Measurements on Cu2PbO2 (C2/c) find a volume of 15.08 Å³/atom (diffraction). At the GGA-PBEsol level, Cu2PbO2 [I41/amd, tetragonal] shows an atomic volume of 14.7 Å^3/atom.
According to HISS, TlLi2I3 [P-4m2, tetragonal] has an atomic volume of 34.4 Å^3/atom.
At the GGA-PBEsol level, In2PtSc [I4/mmm, tetragonal] shows an atomic volume of 19.9 Å^3/atom.
According to GGA-PBEsol, Ru3Ca2O8 [C2/m, monoclinic] (remark: doubtful) has an atomic volume of 12.1 Å^3/atom.
According to GGA-PBEsol, AlMg2Ca3 [P4/mmm, tetragonal] has an atomic volume of 28.2 Å^3/atom.
According to r²SCAN, Lu5LaN6 [C2/m, monoclinic] has an atomic volume of 14.2 Å^3/atom.
According to r²SCAN+rVV10, BiPbO2F [P21/m, monoclinic] has an atomic volume of 17.7 Å^3/atom.
According to r²SCAN, Rh5NbMg4 [P4/mmm, tetragonal] has an atomic volume of 15.1 Å^3/atom.
At the MACE-MPA-0 (machine-learned potential) level, Nb2Co3Al [P63/mmc] shows an atomic volume of 13.2 Å^3/atom.
According to SevenNet-l3i5 (machine-learned potential), Ni5Ge [C2/m] has an atomic volume of 11.2 Å^3/atom.
According to GGA-PBEsol, Ni2Sc3Mg2 [Cmmm, orthorhombic] has an atomic volume of 19.0 Å^3/atom.
At the PET-OMat-S (machine-learned potential) level, Fe2Sr2CaBa3O12 [P-4, tetragonal] shows an atomic volume of 15.1 Å^3/atom.
At the r²SCAN level, TaRu2Fe [Fm-3m] shows an atomic volume of 14.6 Å^3/atom.
When BiI3 (R-3) is measured, the volume is 42.23 Å³/atom (diffraction). According to rVV10, rhombohedral BiI3 has an atomic volume of 43.0 Å^3/atom.
According to GGA-PBEsol, Au3Y [Pmmn, orthorhombic] has an atomic volume of 19.1 Å^3/atom.
In experiments on SnCa3O (Pm-3m), the volume is 22.59 Å³/atom (diffraction). At the HSE level, antiperovskite SnCa3O [Pm-3m, cubic] shows an atomic volume of 22.6 Å^3/atom.